Computed values

With r2SCAN, we obtain for LaZrCo2Sn2 in P-3m1 (on the lattice of LaZrCo2Ge2) an avg. NN distance rNN of 2.649 Å and an avg. NN distance at the Sn site (4 neighbors) of 2.578 Å. With r2SCAN, we obtain for Ti2N in P-3m1 (on the lattice of Hf2N) (remark: doubtful: a control may not isolate what it is meant to, or may not be quite as described) a phonon-limited in-plane resistivity ρab at room temperature of 89.69 μΩ-cm and a phonon-limited resistivity along the c axis at room temperature of 66.74 μΩ-cm. Calculations on Ga4Al2N4SbP in Cm with PBEsol yield a D(E) averaged from about 0.4 eV below to about 0.4 eV above EF of 0.145 states/eV per atom. Calculations on La2SeSCl2 in Pmn21 with SevenNet-l3i5 (machine-learned potential) yield a heat of formation of -2.25 eV atom⁻¹. With AFQMC, we obtain for CsK2P in Fm-3m a volume of 32.7 Å³ per atom. Calculations on Cu2SiSe2Te in Imm2 with PBEsol (remark: doubtful: the gap is so narrow that the bands may be crossed or inverted) yield a computed energy band gap of 0.09 eV. With SevenNet-0 (machine-learned potential), we obtain for Ta5Mo in P-3m1 a Voigt–Reuss–Hill shear modulus of 18.75 GPa, an E_VRH of 54.59 GPa, a C11 of 231.4 GPa, a C12 of 195.5 GPa, a C13 of 190.2 GPa and a C33 of 223.8 GPa. With PBEsol+D3, we obtain for Li2TlGaTe4 in I-4 (-2% uniaxial strain along [001]) an E_strain of 0.720 meV atom⁻¹ and a uniaxial stress (tension positive) of -0.352 GPa. With PBEsol, we obtain for In2Ga5P6Sb in R3m (remark: without LO-TO splitting) a highest phonon wavenumber at q = 0 (without LO–TO splitting) of 368 1/cm. Calculations on Sn3Zn2SeSTe3 in Cm with optB88-vdW yield a directional harmonic mean hole mass ⟨1/mh*⟩⁻¹ of 0.442 mₑ. Calculations on MnFe2Co3 in P4/mmm (-2.4% biaxial strain in the (110) plane) with PBEsol yield a minimum optical phonon frequency ω_min at the Γ point (imaginary modes negative) of 150.6 1/cm. With r2SCAN, we obtain for Na3La3S3Te2Se in Cm a computed smallest valence-to-conduction band gap at the same k-point of 2.545 eV. Calculations on SrCuGe3 in I4mm with r2SCAN (remark: without LO-TO splitting) yield a highest phonon wavenumber at q = 0 (without LO–TO splitting) of 219 1/cm. With HISS, we obtain for Au2AgGa2 in P-3m1 (remark: doubtful: it relaxed to a cell whose proportions differ from the given one's by over 8%) a K0 of 89 GPa. Calculations on Ta3V2W in Cmmm with r2SCAN yield a D(E) averaged from about 0.2 eV below to about 0.2 eV above EF of 1.250 states/eV per atom. Calculations on δ-AuSn in P63/mmc (+2.4% biaxial strain in the (0001) plane, other dimensions held) with r²SCAN+D3(BJ) yield a D(E) averaged from about 0.2 eV below to about 0.2 eV above EF of 0.322 states/eV per atom, an average vF of 11.96 10⁵ m/s and an average of the two in-plane principal stresses (tension taken as positive) of 4.373 GPa. With PBEsol, we obtain for Be2CdSSe2 in Cmc21 a heat of formation of -0.77 eV atom⁻¹. With r²SCAN+SOC, we obtain for Ru2Cu2Zn3Cd in Fmmm (+1% biaxial strain in the (001) plane) a volume of 13.9 Å³ per atom. With r2SCAN, we obtain for ordered Sn0.4Si0.6 in Imm2 (at 1.5 GPa) a maximum first-shell Si–neighbour separation r_max of 2.574 Å and a ΔV/V of -2.067 %. Calculations on Sr2PbO4 in P21/m with HSE06 yield a computed smallest valence-to-conduction band gap at the same k-point of 3.199 eV. Measurements on Sr2PbO4 (Pbam) find an optical gap of 1.75 eV (roughly, at room temperature, by diffuse reflectance, on a powder). With PBEsol, we obtain for ordered Mg0.5Zn0.5O in R3m (+2% biaxial strain in the (0001) plane) an εzz (z normal to the (0001) plane) of -1.482 %. With r²SCAN+rVV10, we obtain for TiMnPt2 in I4/mmm a total magnetic moment per atom of 0.98 Bohr magnetons per atom. With PET-OMat-S (machine-learned potential), we obtain for V2Os in P-3m1 a C44 of 131.4 GPa, a Poisson's ratio (Voigt–Reuss–Hill average) of 0.298, a longitudinal wave velocity of the polycrystalline aggregate of 5.892 km s⁻¹, an aggregate shear-wave velocity VS of 3.158 km s⁻¹ and a θD from the mean sound velocity of 440.0 K. With SCAN+rVV10, we obtain for Fr2Rb2Cu3AgTe4 in Cm a me* of 0.09 mₑ.